{"compound": "Ir3Ce", "space_group": "R-3m, #166", "method": "r2SCAN", "V/N [Å³ per atom]": 17.8, "lab value": "volume = 17.65 Å³/atom (diffraction)"}
{"compound": "ZrHfSr2As4", "space_group": "P2/m, #10", "method": "r2SCAN", "mean Bader atomic volume of strontium [Å^3]": 19.0, "mean Bader atomic volume of hafnium [Å^3]": 14.7, "mean Bader atomic volume of zirconium [Å^3]": 14.8, "mean Bader atomic volume of arsenic [Å^3]": 32.8}
{"compound": "Pt6Ni5Mn", "space_group": "Cmmm, #65", "method": "r2SCAN", "electronic density of states N(EF) with SO coupling [per eV per atom]": 0.93, "cohesive energy including spin-orbit coupling [eV per atom]": 4.97}
{"compound": "PdIrLa2", "space_group": "Amm2, #38", "method": "r2SCAN", "bulk modulus [GPa]": 84}
{"compound": "SnY2Cl8", "space_group": "C2/m, #12", "method": "r2SCAN+rVV10", "m* of holes at 27° from the c-axis [mₑ]": 1.6, "hole effective mass along b [mₑ]": 4.9, "effective mass of holes at an angle of 8° to [10−1] [mₑ]": 7.2}
{"compound": "Ti5Cu2S10", "space_group": "P-1, #2", "method": "r2SCAN", "copper 3d occupation number per atom": 9.6, "barycentre of the filled part of the Cu 3d band referenced to the Fermi energy [eV]": -2.75, "titanium 3d occupation number per atom": 2.7, "barycentre of the filled part of the Ti 3d band referenced to the Fermi energy [eV]": -3.56, "sulfur 3p occupation number per atom": 4.6, "barycentre of the filled part of the S 3p band referenced to the Fermi energy [eV]": -4.03}
{"compound": "InY2C", "space_group": "R-3m, #166", "method": "r2SCAN", "stiffness matrix element C11 [GPa]": 139, "stiffness matrix element C12 [GPa]": 54.4, "stiffness matrix element C13 [GPa]": 30.1, "stiffness matrix element C33 [GPa]": 139, "stiffness matrix element C44 [GPa]": 24.8, "stiffness matrix element C14 [GPa]": 25.5}
{"compound": "Al2Zn9Sr3", "space_group": "Immm, #71", "method": "r2SCAN", "Sr 4d projected DOS at the Fermi level (states/eV per Sr atom)": 0.69, "Zn 3d projected DOS at the Fermi level (states/eV per Zn atom)": 0.007, "Al 3p projected DOS at the Fermi level (states/eV per Al atom)": 0.37}
{"compound": "SnAg2CaBr6", "space_group": "R-3, #148", "method": "r2SCAN+rVV10", "silver 4d occupation number per atom": 9.9, "occupied Ag 4d band center relative to the valence band maximum [eV]": -2.32, "tin 5s occupation number per atom": 2.0, "occupied Sn 5s band center relative to the valence band maximum [eV]": -5.07, "tin 5p occupation number per atom": 1.4, "bromine 4p occupation number per atom": 5.5}
{"compound": "NbTaSn2S4", "space_group": "P-6m2, #187", "method": "r2SCAN", "volume-normalized absorption cross section of a small nanosphere in water (400–700 nm) [μm²/μm³]": 18, "volume-normalized absorption cross section of a small nanosphere in water (700–1350 nm) [μm²/μm³]": 6.7}
{"compound": "Zn5Ni4Ta", "space_group": "P4/mmm, #123", "method": "r2SCAN", "tantalum 5d occupation number per atom": 4.5, "barycentre of the filled part of the Ta 5d band referenced to the Fermi energy [eV]": -2.20, "nickel 3d occupation number per atom": 9.1, "barycentre of the filled part of the Ni 3d band referenced to the Fermi energy [eV]": -1.82, "zinc 3d occupation number per atom": 10, "barycentre of the filled part of the Zn 3d band referenced to the Fermi energy [eV]": -7.42}
{"compound": "Na3InCr2S6", "space_group": "C2/m", "method": "r2SCAN", "In magnetic moment [μ_B]": 0.03, "Cr magnetic moment [μ_B]": 2.82}
{"compound": "CuCo4", "space_group": "I4/m, #87", "method": "r2SCAN", "R at λ = 450 nm [%]": 62, "R at λ = 550 nm [%]": 60, "R at λ = 633 nm [%]": 62, "R at λ = 650 nm [%]": 63}
{"compound": "Zn5IrRh4", "space_group": "P4/mmm, #123", "method": "r2SCAN", "L* value": 73, "CIELAB a*": -1, "CIELAB b* (+ yellow, − blue)": -5, "CIELAB chroma": 5}
{"compound": "YB2C", "space_group": "P42/mbc, #135", "method": "r2SCAN", "Y 4d projected DOS at the Fermi level (states/eV per Y atom)": 0.24, "B 2p projected DOS at the Fermi level (states/eV per B atom)": 0.069, "C 2p projected DOS at the Fermi level (states/eV per C atom)": 0.071}
{"compound": "K5O2Cl", "space_group": "I4/mcm, #140", "method": "r2SCAN", "magnitude of e²qQ/h at the Cl site [MHz]": 1.62, "highest ν_NQR(Cl) [MHz]": 0.809}